Crystal	Symmetry	Case	Method	Remark	Result	lab value
rhombohedral lithium scandium titanium oxide LiScTi2O6	R3	-	HSE06	-	lattice constant a 5.127 Å; lattice constant c 13.66 Å	-
rhombohedral silver molybdenum bromide Ag2MoBr6	R-3	-	r2SCAN+rVV10	-	lattice constant a 6.861 Å; lattice constant c 17.80 Å; density 5.429 g/cm³; mean distance to the nearest neighbour 2.620 Å; mean spacing of the layers 5.935 Å	-
RbKNaSb	F-43m	Sn substituting for Sb, 1 in 8	r²SCAN	-	lattice constant a 8.234 Å; mean distance from the doped site to its 8 nearest neighbours 3.586 Å; change in volume per atom 1.268 %	-
CoNi3Al4	Pmmm	-	r²SCAN	doubtful: the cells may be in different spin or electronic states, so their differences needn't come from the stated change	lattice constant a 2.821 Å	-
VW2B2	P4/mbm	-	r²SCAN	-	lattice constant a 5.873 Å; lattice constant c 3.135 Å	-
trigonal GeSb4Te7	-	-	r2SCAN+rVV10	-	lattice constant a 4.267 Å; lattice constant c 24.13 Å	a = 4.25, c = 23.852 Å (trigonal)
monoclinic Ga7P3Sb4	Cm	-	r²SCAN	-	lattice constant a 7.165 Å; lattice constant b 4.137 Å; lattice constant c 23.78 Å	-
cubic V	Pm-3n	-	r²SCAN	-	lattice constant a 4.764 Å	-
ZrTaO4	P21/c	-	r²SCAN	-	lattice constant a 5.774 Å; lattice constant b 4.838 Å; lattice constant c 5.801 Å; density 7.546 g/cm³; mean distance to the nearest neighbour 2.029 Å; β of the conventional cell 114.1 °	-
B11 TiAu	P4/nmm	Mg substituting for Au, 1 in 16	r²SCAN	-	lattice constant a 3.311 Å; lattice constant c 6.155 Å; mean distance from the doped site to its 14 nearest neighbours 2.993 Å; change in volume per atom 0.246 %	-
BaScAuS3	Cmcm	-	PBEsol	-	lattice constant a 3.937 Å; lattice constant b 13.43 Å; lattice constant c 9.885 Å; density 6.040 g/cm³; mean distance to the nearest neighbour 2.574 Å; shortest distance between two atoms 2.412 Å	-
keatite (SiO2)	-	Cr_{Si} defect (site 1 of 2), 1 in every 12 substituted	HSE06	-	lattice constant a 7.533 Å; lattice constant c 9.136 Å; mean distance from the doped site to its 4 nearest neighbours 1.744 Å; change in volume per atom 1.454 %	-
tetragonal Ti-V-Sn compound TiV5Sn2	P-4m2	Hf_{Ti} defect, 1 in every 4 substituted	r²SCAN	-	lattice constant a 5.045 Å; lattice constant c 4.911 Å; mean distance from the doped site to its 2 nearest neighbours 2.557 Å; change in volume per atom 1.077 %	-
orthorhombic zinc vanadium oxide ZnVO3	Pnma	-	r²SCAN	-	lattice constant a 5.085 Å; lattice constant b 7.437 Å; lattice constant c 5.056 Å; density 5.708 g/cm³; mean distance to the nearest neighbour 1.912 Å; shortest distance between two atoms 1.862 Å	-
orthorhombic potassium sulfide K2S3	Cmc21	-	HSE06	-	lattice constant a 7.328 Å; lattice constant b 10.12 Å; lattice constant c 7.559 Å; density 2.066 g/cm³; mean distance to the nearest neighbour 2.514 Å; shortest distance between two atoms 2.071 Å	a = 7.309, b = 9.914, c = 7.473 Å (diffraction, on the paper's own axes), density 2.102 g/cm³
W	Im-3m	La substituting for W, 3.12% La	r²SCAN	-	lattice constant a 3.185 Å; mean distance from the doped site to its 8 nearest neighbours 2.798 Å; change in volume per atom 1.552 %	-
tetragonal tantalum silicide Ta2Si	I4/mcm	Ru_{Ta} defect, 1 in every 16 substituted	r²SCAN	-	lattice constant a 6.140 Å; lattice constant c 5.038 Å; mean distance from the doped site to its 15 nearest neighbours 2.997 Å; change in volume per atom -1.130 %	-
PdAl	P213	Au substituting for Pd, 1 in 16	r²SCAN	-	lattice constant a 4.875 Å; mean distance from the doped site to its 13 nearest neighbours 2.818 Å; change in volume per atom 0.617 %	-
stannite Cu2HgGeS4	I-42m	Se substituting for Hg, 1 in 4	r²SCAN	-	lattice constant a 5.566 Å; lattice constant c 10.35 Å; mean distance from the doped site to its 4 nearest neighbours 2.695 Å; change in volume per atom 0.726 %	-
wolframite-type MgMoO4	-	-	HSE06	-	lattice constant a 4.691 Å; lattice constant b 5.699 Å; lattice constant c 4.871 Å; β of the conventional cell 89.84 °	-
monoclinic ordered Sn0.4Ge0.6	C2	Sb_{Sn} defect (next to 2 Ge and 2 Sn), 1 in every 12 substituted	r²SCAN	-	lattice constant a 13.51 Å; lattice constant b 6.062 Å; lattice constant c 9.544 Å; mean distance from the doped site to its 4 nearest neighbours 2.788 Å; change in volume per atom 1.095 %	-
tetragonal U-Ni-In compound U2Ni2In	P4/mbm	Al_{In} defect, 1 in every 6 substituted	PBEsol	-	lattice constant a 7.355 Å; lattice constant c 3.341 Å; mean distance from the doped site to its 14 nearest neighbours 3.093 Å; change in volume per atom -0.792 %	-
Ti2ZnN	P63/mmc	Si substituting for Zn, 12.5% Si	r²SCAN	-	lattice constant a 3.000 Å; lattice constant c 13.23 Å; mean distance from the doped site to its 12 nearest neighbours 2.873 Å; change in volume per atom -0.894 %	-
Ti4Hf3C3N4	I4mm	O substituting for N (site 2 of 4), 12.5% O	r²SCAN	-	lattice constant a 3.139 Å; lattice constant c 30.83 Å; mean distance from the doped site to its 6 nearest neighbours 2.256 Å; change in volume per atom 0.083 %	-